r2SCAN+rVV10 run on AgMg2AlSe4 (I-42m) finished: calculated density = 4.12 g/cc, formation energy ΔE_cp relative to the most competing phases = 10 meV/atom, crystal binding energy relative to isolated atoms = 3.75 eV per atom
r2SCAN+rVV10 run on rock-salt CaTe finished: volume per atom = 32.0 Å^3/atom; vs lab value: volume 31.93 Å³/atom (diffraction)
r2SCAN+U run on GaTiO₃ (gallium titanium oxide) (Pnnm) finished: calculated direct gap E_g^dir = 2.26 eV
r2SCAN+rVV10 run on CuPtS₂ (copper platinum sulfide) (P-4m2) finished: volume per atom = 17.8 Å^3/atom
DFT (r2SCAN) run on Ru₅B₂ (ruthenium boride) (P6₃/mmc) finished: calculated density = 10.77 g/cc, crystal binding energy relative to isolated atoms = 6.39 eV per atom, Fermi-level density of states = 0.723 per eV per atom
hybrid DFT (HSE06) run on Hg2Os2O7 (Fd-3m) finished: calculated direct gap E_g^dir = 0.90 eV
r2SCAN+rVV10 run on Nb₂O₄(SeO₃) (P-1), non-spin-polarized finished: heat of formation = -2.23 eV per atom
r2SCAN+U run on MgV₃Si₂O₈ (Cmcm), (111) surface finished: surface energy per unit area = 1.85 J m⁻²
PBEsol+DMFT at 600 K with U = 7.1 eV and a fixed double counting run on Hf₂Nb₂Fe₄Ge₃Si₄ (I4/mmm), u: 7.1, double counting: fixed, kelvin: 600 finished: magnetic-ion character at the poorer band edge in DMFT, set to 0 if gapless or if a wide band determines the gap = 0.00 %
DFT (r2SCAN) run on GaAsSe (Pbam) finished: heat of formation = -0.50 eV per atom
PET-OMat, harmonic, on a structure that the potential relaxed and DFT didn't run on YCrNbO₆ (yttrium chromium niobium oxide) (Pc) finished: lowest Γ-point optical phonon frequency from a machine-learned potential (negative if imaginary) = 38 cm⁻¹, ω_max(Γ) (MLIP, no LO-TO splitting) = 824 cm⁻¹, lowest cell-doubling zone-boundary phonon frequency (MLIP, imaginary modes shown as negative) = 19 cm⁻¹, most negative phonon frequency (MLIP, 0 if no imaginary modes) = 0 cm⁻¹, highest phonon wavenumber calculated with a machine-learning force field = 824 cm⁻¹, average phonon frequency from a machine-learning interatomic potential = 359 cm⁻¹
DFT (r2SCAN) run on TaNb₄Mn₄P₄ (tantalum niobium manganese phosphide) (I4/m), (121) surface finished: vacuum work function = 4.11 eV